Simulation summary

- CaAuIn₂ [Cmcm]: HSE06 calculated electronic band gap 0.0 eV [measured: band gap 0 eV (metallic, no gap)]
- HgCd₂S₃ [I-4m2]: HSE06 calculated electronic band gap 1.5 eV
- ferruccite (NaBF₄) [Cmcm], at 3 GPa: PBEsol (remark: without LO-TO splitting) maximum zone-center phonon frequency (no LO-TO splitting) 1104 1/cm
- alpha-PbO2-type GeO₂: r2SCAN (remark: without LO-TO splitting) maximum zone-center phonon frequency (no LO-TO splitting) 821 1/cm [measured: GeO2 (rutile-type, P42/mnm): highest zone-centre phonon 873 cm⁻¹ (300 K, micro-Raman spectroscopy)]
- IrPt₄ [I4/m], +2% uniaxial strain along [110]: MS-PBEl cell volume per atom 15 Å³/atom
- ScAgCuIn [F-43m]: AM05 lowest zone-center optical phonon frequency (negative if imaginary) 114.5 1/cm
- Sr2CaSnTe2Se2 [P2/m], +2.4% shear strain between [001] and [010]: N12 average high-frequency dielectric constant 7.714, long-wavelength index of refraction (isotropic average) 2.777
- Cs₂WO₂S₂ [C2/c], -2.25% biaxial strain in the (001) plane: r2SCAN+rVV10+SOC strain energy 4.304 meV atom⁻¹, mean in-plane stress (negative in compression) -1.149 GPa
- Cs₂InAs [Amm2]: SCAN+rVV10 cell volume per atom 43 Å³/atom
- ordered W₀.₅Mo₀.₅Ge₀.₅Si₁.₅ [P4/mmm]: r2SCAN cell volume per atom 14 Å³/atom
- Ag₄Al₄S₅O₃ [P1]: GW (G0W0 from r2SCAN) calculated electronic band gap 2.2 eV
- Ga₄SiO₄ [I-4]: PBEsol Debye temperature ΘD from the average sound velocity 372.0 K
- TaNi [P4/mmm]: rMS-RPBEl near-Fermi-level density of states (DOS, window half-width ≈ 0.2 eV) 0.929 states/eV per atom, Fermi velocity averaged over the Fermi surface 4.648 10⁵ m/s
- MgCN2 [P63/mmc]: HSE06 calculated electronic band gap 4.9 eV
- Ta₂PtPd [Cmmm]: PBEsol lowest zone-center optical phonon frequency (negative if imaginary) 64.75 1/cm, λe-ph 0.394, mean free path le of conduction electrons at 300 K 7.104 nm
- SrCrGe [P4/nmm]: PBEsol (remark: not the ground state) lowest zone-center optical phonon frequency (negative if imaginary) 106.4 1/cm
- 1T-VSe₂, +4.5% shear strain between [1-100] and [11-20]: rVV10 lowest zone-center optical phonon frequency (negative if imaginary) 132.8 1/cm
- ordered In₀.₂₅Ga₀.₂₅Al₀.₅As₀.₂₅P₀.₂₅Sb₀.₅ [P1]: SCAN+rVV10 cell volume per atom 26 Å³/atom
- PdPt₇Ge₂ [Cm]: LDA (remark: doubtful) near-Fermi-level density of states (DOS, window half-width ≈ 0.2 eV) 0.580 states/eV per atom
- ordered Ga₀.₇₅Al₀.₂₅N [P-43m], +2.4% biaxial strain in the (001) plane: PBEsol strain energy 9.703 meV atom⁻¹, mean in-plane stress (negative in compression) 5.734 GPa
- Co₃Nb₂O₈ [P-1]: r2SCAN ρ_calc 5.727 g/cc, mean nearest-neighbour (NN) spacing 1.934 angstrom, a-axis lattice constant 5.074 angstrom, unit-cell edge length b 5.672 angstrom, c 5.909 angstrom, mean Co-site bond distance (CN = 4) 2.046 angstrom
- TiNbAl [P6₃/mmc], +2.4% shear strain between [11-20] and [1-100]: r2SCAN near-Fermi-level density of states (DOS, window half-width ≈ 0.2 eV) 0.425 states/eV per atom, strain energy 2.595 meV atom⁻¹, tangential stress 2.050 GPa
- Mg₂Si [Fm-3m], -1% biaxial strain in the (111) plane: PBEsol+D3(BJ) cell volume per atom 20 Å³/atom [measured: unstrained Mg2Si (Fm-3m): volume 21.22 Å³/atom (diffraction)]
- Ti₂RuMoC₄ [P2/m]: AM05 calculated electronic band gap 0.0 eV